{"compound": "Au1 Lu3 O6", "space_group": "P-1", "method": "DFT (PBEsol)", "remark": "without LO-TO splitting", "highest zone-center phonon [cm-1]": 643}
{"compound": "Al2 Ga3 P4 Sb1", "space_group": "R3m", "method": "PET-OMAD-S (machine-learned potential)", "remark": "without LO-TO splitting", "highest zone-center phonon [cm-1]": 442}
{"compound": "Al7 As3 P2 Sb2", "space_group": "R3m", "method": "PET-MAD-S 1.6 (machine-learned potential)", "remark": "without LO-TO splitting", "highest zone-center phonon [cm-1]": 445}
{"compound": "α-CdP2", "method": "DFT (PBEsol)", "remark": "without LO-TO splitting", "highest zone-center phonon [cm-1]": 460, "experiment": "CdP2 (P43212): highest zone-centre phonon 465.7 cm⁻¹ (single crystal, infrared reflectance)"}